DFT results

When V2Ga5 (P4/mbm) is calculated with r2SCAN meta-GGA, the formation energy is -0.30 eV/atom. As measured, it has a formation enthalpy of -116 kJ/mol (powder, 298 K, direct synthesis calorimetry).
We ran DFT (PBEsol) on ScNbN2 (#166) and found that its formation energy is -1.72 eV/atom.